First-principles data

trigonal Co-Au-Sn compound CoAuSn2 in No. 164; MACE-MPA-0 (machine-learned potential); energy of formation -0.13 eV/atom
Mo4Se3 in R-3m; optB88-vdW (remark: doubtful: it includes the strain energy of another functional's geometry); energy of formation 0.10 eV/atom
TaWC2 in R-3m; MACE-MPA-0 (machine-learned potential); energy of formation -0.21 eV/atom
orthorhombic KNiCrF6 (potassium nickel chromium fluoride) in No. 74; PBE+U; energy of formation -2.85 eV/atom
monoclinic Zr3CN2 in No. 12, C2/m order with 50% unlike pairs; optB88-vdW; energy of formation -1.74 eV/atom
tetragonal InSbTe2 in No. 140; PET-MAD-S 1.6 (machine-learned potential); energy of formation -0.04 eV/atom
orthorhombic NiGe in No. 62; DFT (PBE) (remark: doubtful: it includes the strain energy of another functional's geometry); energy of formation -0.28 eV/atom
B2 ScAg in Pm-3m; DFT (PBEsol); energy of formation -0.31 eV/atom; vs observed: formation enthalpy = -52.5 kJ/mol
rhombohedral GaAlN2 (gallium aluminum nitride) in No. 166; PET-OMat-S (machine-learned potential); energy of formation -0.64 eV/atom
monoclinic Pd2PSb2Br in No. 4; DFT (PBEsol); energy of formation -0.35 eV/atom
C14 ZrMn2 in P63/mmc; DFT (PBE) (remark: doubtful: it includes the strain energy of another functional's geometry); energy of formation -0.15 eV/atom; vs observed: formation enthalpy = -66.6 kJ/mol (high-temperature drop calorimetry)
orthorhombic B3AlP3Sb in No. 38; DFT (PBE); energy of formation 0.16 eV/atom
tetragonal Ru-Ni compound RuNi in No. 123; PW91; energy of formation 0.15 eV/atom
Ta3V3Mn4Ge6 in P-62m; DFT (PBE); energy of formation -0.21 eV/atom
InAgTi2O6 in I-42m; MS2 (remark: doubtful: it includes the strain energy of another functional's geometry); energy of formation -2.24 eV/atom
trigonal NbSn2S3Se3 in No. 156; PBE+D3(BJ); energy of formation -0.57 eV/atom
tetragonal MgHgS2 (magnesium mercury sulfide) in No. 115; DFT (PBEsol); energy of formation -0.79 eV/atom
trigonal CrNiSTe in No. 156; DFT (PBE) (remark: doubtful: it includes the strain energy of another functional's geometry); energy of formation 0.01 eV/atom
cubic Li3YBr6 (lithium yttrium bromide) in No. 225; DFT (PBEsol); energy of formation -1.57 eV/atom
tetragonal NaGaZr2O6 (sodium gallium zirconium oxide) in No. 123; MACE-MPA-0 (machine-learned potential); energy of formation -2.34 eV/atom
monoclinic LiPSe2 in No. 12; r2SCAN meta-GGA; energy of formation -0.58 eV/atom
tetragonal Cd4S2SeTe in No. 99; rev-vdW-DF2; energy of formation -0.48 eV/atom
PbHg2Zn2S5 in Imm2; r2SCAN meta-GGA; energy of formation -0.53 eV/atom
tetragonal GaIn2NAs2 in No. 119; DFT (PBE); energy of formation -0.03 eV/atom